Within BEEF-vdW, BeCu2SiSe4 (Pmm2) is found to have a volume per atom of 20.8 A^3/atom.
Within PBEsol+U, Ni1 O4 Se1 (Cmcm, No. 63) (remark: not the ground state) is found to have a calculated E<sub>g</sub> of 2.30 eV.
Within PET-OMat-S (machine-learned potential), ZrPdAuTl (F-43m) is found to have a c<sub>11</sub> of 103.2 GPa, a c<sub>12</sub> of 113.4 GPa and a c<sub>44</sub> of 41.63 GPa.
Co1 Fe1 Pd2 (P3m1, No. 156) was studied in SevenNet-l3i5 (machine-learned potential), where its heat of formation equals 0.02 eV/atom.
Within PET-OMat-S (machine-learned potential), Mn2 Ni3 Pd2 (C2/m, No. 12) is found to have a volume per atom of 13.0 A^3/atom.
Fe1 Ge1 Mn1 (Pmmn, No. 59) ((001) plane strained biaxially by +2.4%) was studied in MACE-MPA-0 (machine-learned potential), where its volume per atom equals 13.8 A^3/atom.
Se3 Te1 Ti1 Zr1 (Cm, No. 8) (at 1.5 GPa) was studied in r2SCAN+rVV10, where its a-axis length equals 13.81 Å, its cell length b equals 3.697 Å, its lattice parameter c equals 6.416 Å, its D<sub>calc</sub> equals 5.737 g/cm3, its avg. NN distance r<sub>NN</sub> equals 2.615 Å and its d<sub>min</sub>(Se–first shell) equals 2.549 Å.
Within HSE06+D3, C18H10Cl2O2S2 (P-1) is found to have a calculated E<sub>g</sub> of 2.07 eV. As measured, it has an optical gap of 2.08 eV (295 K, optical spectroscopy).
As3 Cs1 Hg2 Mg2 (Pmmm, No. 47) was studied in SevenNet-l3i5 (machine-learned potential), where its G<sub>H</sub> equals 11.01 GPa, its Young's modulus (Voigt–Reuss–Hill average) equals 28.55 GPa, its Poisson's ratio (Voigt–Reuss–Hill average) equals 0.297, its polycrystalline longitudinal sound velocity equals 2.532 km/s, its isotropic aggregate V<sub>S</sub> equals 1.361 km/s and its Debye characteristic temperature from elastic data equals 148.6 K.
C<sub>3</sub>H<sub>3</sub>N<sub>7</sub>O<sub>3</sub> (P-1, No. 2) ((100) plane strained biaxially by -1.6%) was studied in r2SCAN+D4, where its calculated smallest direct gap equals 3.440 eV.
bcc Nb (under uniaxial strain of -3% in the [001] direction) was studied in PBEsol+DMFT, where its maximum long-time d-shell magnetic moment in the paramagnetic phase equals 0.125 μ_B, its largest equal-time local magnetic moment of any d shell equals 1.742 μ_B and its QP mass enhancement equals 1.123.
Within DFT (LDA), rock-salt ZnS (Fm-3m, No. 225) ((001) plane strained biaxially by -1.6%) is found to have an electronic density of states near the Fermi level (within about 0.2 eV) of 0.222 states/eV per atom, a mean Fermi velocity ⟨v<sub>F</sub>⟩ of 4.065 10⁵ m/s, a strain energy of 4.704 meV atom⁻¹ and a ⟨σ<sub>∥</sub>⟩ (tension positive) of -3.112 GPa.
Within DFT (LDA), LiAg2Cl3 (Fmmm) is found to have an E<sub>onset</sub> (α = 10 μm⁻¹) of 3.214 eV, a reflectance (589 nm) of 16.12 %, a refractive index at 589 nm of 2.341, an extinction coefficient k at 589 nm of 0.000, a refractive index at 193 nm of 2.041 and an extinction coefficient k at 193 nm of 0.808.
Al1 Ir1 Li1 Nb1 (P4/nmm, No. 129) was studied in SevenNet-0 (machine-learned potential), where its volume per atom equals 14.5 A^3/atom.
Cu1 Dy1 Ge2 Ni1 (I-4m2, No. 119) was studied in PBEsol+U+SOC, where its calculated E<sub>g</sub> equals 0.00 eV.
Ga1 In1 O3 (P6<sub>1</sub>, No. 169) (under uniaxial strain of -2% in the [0001] direction) was studied in DFT-PBEsol, where its electron effective mass m* equals 0.32 m0.
Within DFT-PBEsol, La4 Ni3 O10 Pt1 (P-1, No. 2) ((001) plane strained biaxially by -3%) is found to have a magnetic moment per atom of 0.17 μB/atom.
B3 Cr2 (Cmcm, No. 63) (+2.4% shear deformation between [100] and [001]) was studied in OFR2, where its electronic density of states near the Fermi level (within about 0.2 eV) equals 0.624 states/eV per atom.
Pt1 S8 Sn3 (P-3m1, No. 164) was studied in rSCAN (remark: doubtful: it includes the strain energy of another functional's geometry), where its heat of formation equals -0.49 eV/atom.
Within OFR2, Zr6IrBiSb (P-6) is found to have an electronic density of states near the Fermi level (within about 0.4 eV) of 0.817 states/eV per atom.
C1 O1 S1 (R3m, No. 160) (at 2 GPa) was studied in HSEsol, where its calculated smallest direct gap equals 5.961 eV.
Within DFT-PBEsol, Al2 Cu1 Ti1 (P4/mmm, No. 123) (constrained to the TiPtAl<sub>2</sub> lattice) is found to have a Debye characteristic temperature from elastic data of 495.7 K.
C3Si2 (Imma) was studied in AM05, where its volume per atom equals 9.6 A^3/atom.
Cr1 Cs2 H6 Li1 (P-3m1, No. 164) (treated as non-magnetic) was studied in DFT-PBEsol, where its calculated E<sub>g</sub> equals 0.00 eV.